{"compound": "Sn2Ge5Si5", "space_group": "P3m1, No. 156", "method": "GFN1-xTB (tight binding)", "second-order elastic constant C44 [GPa]": 23.50, "Poisson's ratio (Voigt–Reuss–Hill average)": 0.327, "Vickers hardness predicted by an empirical model [GPa]": 3.981, "polycrystalline longitudinal sound velocity [km/s]": 4.965, "isotropic aggregate V_S [km/s]": 2.519, "elastic Debye temperature θ_D [K]": 288.7}
{"compound": "Al2In4As3Sb3", "space_group": "P3m1, No. 156", "method": "DFT-PBEsol", "average volume per atom [Å^3/atom]": 29.6}
{"compound": "SnHfGeSi3N8", "space_group": "Pm, No. 6", "system": "at 4.5 GPa", "method": "PET-MAD-S 1.6 (machine-learned potential)", "average volume per atom [Å^3/atom]": 12.1}
{"compound": "Ta2O5", "space_group": "Pmm2, No. 25", "method": "CHGNet 0.3.0 (machine-learned potential)", "remark": "doubtful", "average volume per atom [Å^3/atom]": 12.8, "experiment": "Ta2O5 (Pmmm): volume 12.73 Å³/atom (diffraction)"}
{"compound": "1T-HfSe2", "space_group": "P-3m1, No. 164", "system": "+3% biaxial strain in the (0001) plane, other dimensions held", "method": "HSE06@PBE", "calculated smallest valence-to-conduction band gap at the same k-point [eV]": 2.192, "experiment": "unstrained HfSe2 (1T, P-3m1): smallest direct gap 2.02 eV (reflectivity)"}
{"compound": "wurtzite Si0.5Ge0.5", "space_group": "P63mc, No. 186", "method": "DFT-PBE", "shear modulus (VRH average) [GPa]": 54.96, "Young's modulus E in the Hill approximation [GPa]": 132.5, "total energy with respect to the P3m1 structure [meV per atom]": 4.82}
{"compound": "Ge2VSbTe5", "space_group": "P3m1, No. 156", "system": "+1.6% biaxial strain in the (0001) plane", "method": "rev-vdW-DF2", "near-Fermi-level density of states (DOS, window half-width ≈ 0.2 eV) [states/eV per atom]": 0.441, "DOS spin polarization near E_F [%]": 89.09, "maximum local spin moment [μB]": 2.123, "strain energy E_s [meV per atom]": 3.402, "⟨σ_∥⟩ (tension positive) [GPa]": 1.252}
{"compound": "ScLaSi2O7", "space_group": "C2, No. 5", "system": "on the lattice of LaLuSi2O7", "method": "revTPSS", "CBM effective mass [mₑ]": 2.23}
{"compound": "Fe3PdN", "space_group": "Pm-3m", "system": "+1.5% biaxial strain in the (001) plane", "method": "DFT-PBEsol", "net magnetic moment μ [μB per atom]": 1.61}
{"compound": "α-SnSe", "space_group": "Pnma", "method": "PBE+rVV10L", "calculated electronic band gap [eV]": 0.55, "experiment": "band gap 0.92 eV (single crystal, grown by chemical vapour transport)"}
{"compound": "Co2GaAl", "space_group": "P4/mmm", "system": "+0.8% biaxial strain in the (100) plane", "method": "DFT-PBEsol", "calculated electronic band gap [eV]": 0.00}
{"compound": "NbNa2NO6", "space_group": "R32, No. 155", "method": "DFT-PBEsol", "average volume per atom [Å^3/atom]": 14.3}
{"compound": "ordered Sn0.5Si0.5O2", "space_group": "P21, No. 4", "system": "+1% biaxial strain in the (010) plane, other dimensions held", "method": "DFT-PBEsol", "⟨d_NN⟩ [angstrom]": 1.745, "smallest first-neighbour distance of tin [angstrom]": 1.937, "longest center-to-vertex distance in the Sn coordination polyhedron [angstrom]": 2.179}
{"compound": "PbZrSr2O6", "space_group": "P4mm, No. 99", "method": "DFT-PBE", "CBM effective mass [mₑ]": 0.23}
{"compound": "TiVC2", "space_group": "P4/mmm", "method": "WC", "near-Fermi-level density of states (DOS, window half-width ≈ 0.2 eV) [states/eV per atom]": 0.418, "average electron speed at the Fermi level [10⁵ m/s]": 4.350}
{"compound": "MnFeSb2O6", "space_group": "Cm", "method": "PBEsol+U", "net magnetic moment μ [μB per atom]": 0.89}
{"compound": "NiCoHfSi2", "space_group": "I-4m2, No. 119", "system": "+3.6% biaxial strain in the (110) plane", "method": "DFT-PBEsol", "net magnetic moment μ [μB per atom]": 0.07}
{"compound": "ordered W0.25Mo0.75S2", "space_group": "Pmm2, No. 25", "method": "optB86b-vdW", "calculated smallest valence-to-conduction band gap at the same k-point [eV]": 1.530}
{"compound": "Ge2Si5C", "space_group": "Pmm2", "method": "PBE+rVV10L", "near-Fermi-level density of states (DOS, window half-width ≈ 0.2 eV) [states/eV per atom]": 0.048}
{"compound": "double perovskite Sr2NiTeO6", "space_group": "C2/m", "method": "DFT-PBEsol", "D_calc [g/cm^3]": 6.216, "⟨d_NN⟩ [angstrom]": 2.055, "length of lattice vector a [angstrom]": 9.625, "lattice parameter b [angstrom]": 5.545, "c-axis lattice parameter [angstrom]": 5.637, "interaxial angle β in the conventional cell [degrees]": 125.7, "experiment": "density 6.15 g/cm³ (monoclinic distorted perovskite, X-ray density, X-ray diffraction), a = 9.663 Å (292 K, powder XRD, on the paper's own axes)"}
{"compound": "HgZn3S4", "space_group": "Pm", "method": "DFT-PBEsol", "smallest first-neighbour distance of zinc [angstrom]": 2.291, "longest center-to-vertex distance in the Zn coordination polyhedron [angstrom]": 2.358}
{"compound": "M'-TaLuO4", "system": "+0.5% uniaxial strain along [010]", "method": "LAK", "directionally averaged hole effective mass (harmonic mean) [mₑ]": 2.141}
{"compound": "Pb2Si3Ge5", "space_group": "I-4m2", "method": "DFT-PBE", "remark": "doubtful: it includes the strain energy of another functional's geometry", "heat of formation [eV atom⁻¹]": 0.20}
{"compound": "Pb3Ge2Sn", "space_group": "P3m1", "method": "MACE-MPA-0 (machine-learned potential)", "remark": "doubtful: it relaxed to a cell whose proportions differ from the given one's by over 8%", "lowest zone-center optical phonon frequency (negative if imaginary) [cm^-1]": 11.76}
{"compound": "V3MnF14", "space_group": "C2/m, No. 12", "method": "PBE+U", "length of lattice vector a [angstrom]": 10.18, "lattice parameter b [angstrom]": 10.98, "c-axis lattice parameter [angstrom]": 6.849, "interaxial angle β in the conventional cell [degrees]": 130.6}
{"compound": "Ni7PtCo2Fe2", "space_group": "Pmm2, No. 25", "method": "DFT-PBE", "heat of formation [eV atom⁻¹]": -0.06}
{"compound": "FeBi2ScO6", "space_group": "R3, No. 146", "system": "-2% biaxial strain in the (0001) plane", "method": "PBE+U", "calculated electronic band gap [eV]": 2.13}
{"compound": "MgSO", "space_group": "R3m", "method": "CHGNet 0.3.0 (machine-learned potential)", "average volume per atom [Å^3/atom]": 14.3}
{"compound": "GaAlAs2", "space_group": "P3m1", "method": "GFN1-xTB (tight binding)", "average volume per atom [Å^3/atom]": 22.8}
{"compound": "zincblende CdS", "space_group": "F-43m, No. 216", "system": "at 8 GPa", "method": "PBE0", "calculated smallest valence-to-conduction band gap at the same k-point [eV]": 2.859, "experiment": "CdS (sphalerite, F-43m) at ambient pressure: band gap 2.42 eV (298 K)"}
{"compound": "Sc2In3AlN6", "space_group": "Amm2", "system": "+3% uniaxial strain along [010]", "method": "DFT-PBEsol", "CBM effective mass [mₑ]": 0.18}
{"compound": "ordered Zr0.25Ti0.75O2", "space_group": "Pm, No. 6", "system": "-1% uniaxial strain along [100]", "method": "DFT-PBEsol", "longest center-to-vertex distance in the Zr coordination polyhedron [angstrom]": 2.140, "⟨ε_⊥⟩ [%]": 0.222}